- trigonal Se in P3₁21, uniaxial [11̄00] strain of +0.75%: r2SCAN+rVV10 (remark: doubtful: it relaxed to a cell whose proportions differ from the given one's by over 8%) cell volume per atom 26.9 A^3/atom [lab value: unstrained Se (P3221): volume 27.10 Å³/atom (diffraction)]
- rhombohedral ordered Ga₀.₇₅Al₀.₂₅N in R3m, uniaxial [112̄0] strain of +0.8%: GFN1-xTB (tight binding) strain energy 0.355 meV atom⁻¹, uniaxial stress σ (positive in tension) 1.119 GPa
- Sc2O in P63mc: r2SCAN meta-GGA formation enthalpy -2.09 eV/atom
- α-AgGaO2 in R-3m, +3% uniaxial strain along [1-100], other dimensions held: BEEF-vdW strain energy 6.654 meV atom⁻¹, uniaxial stress σ (positive in tension) 5.648 GPa